First-principles data

With PBEsol, we obtain for GaO [I4/mmm] an energy of formation of -1.58 eV/atom.

Calculations on Ba4O12PbZr3 [#229] with vdW-DF-cx (remark: doubtful: it includes the strain energy of another functional's geometry) yield an energy of formation of -3.20 eV/atom.

With PET-OMat-S (machine-learned potential), we obtain for Ti3Zn2CuGa6 [C2/m] an energy of formation of -0.38 eV/atom.

Calculations on CdZnAl4O8 [F-43m] with PBEsol yield an energy of formation of -2.59 eV/atom.

With LDA, we obtain for AsGa6P3Sb2 [#8] an energy of formation of -0.27 eV/atom.

Experiment gives CuInS2 (I-42d) a formation enthalpy of -222 kJ/mol (give or take 0.034, from 902 to 1,110 K, by Knudsen-cell mass spectrometry). Calculations on CuAu-ordered CuInS2 with optB88-vdW yield an energy of formation of -0.66 eV/atom.

With PBEsol, we obtain for AsBi2SbTi4 [#10] an energy of formation of -0.38 eV/atom.

Calculations on Ba2ZnO3 [Immm] with r2SCAN yield an energy of formation of -2.38 eV/atom.

With r2SCAN, we obtain for Al2Na2S3Se [#1] an energy of formation of -1.36 eV/atom.

Calculations on Co4GaTi [#216] with SevenNet-0 (machine-learned potential) yield an energy of formation of -0.24 eV/atom.

Measurements on NaCN (Fm-3m) find a formation enthalpy of -89.79 kJ/mol (298 K). Calculations on sodium cyanide (NaCN) [#62] with r2SCAN+D4 yield an energy of formation of -0.27 eV/atom.

With LDA, we obtain for Be2GeP4Pb [#82] (remark: doubtful: it includes the strain energy of another functional's geometry) an energy of formation of -0.15 eV/atom.